* Hf4ScGaN2 [P-6m2]: PET-OMat-S (machine-learned potential) ΔHf -1.03 eV atom⁻¹
* AgRhSe2 [R-3m], on the lattice of NaRhSe2: r2SCAN average nearest-neighbor distance 2.644 angstrom, average distance from the Ag site to its 6 nearest neighbors 2.946 angstrom
* Ca3Al3Si2NbO14 [P321]: PBEsol ε(0) 18.3; vs experiment: static permittivity = 17.7 (single crystal, along c, resonance method)
* gadolinium dicarbide (GdC2) [C2/c]: PBEsol+U D(E) averaged from about 0.2 eV below to about 0.2 eV above EF 0.259 states/eV per atom, degree of spin polarisation around EF -1.07 %, maximum atom-resolved spin moment 6.868 μ_B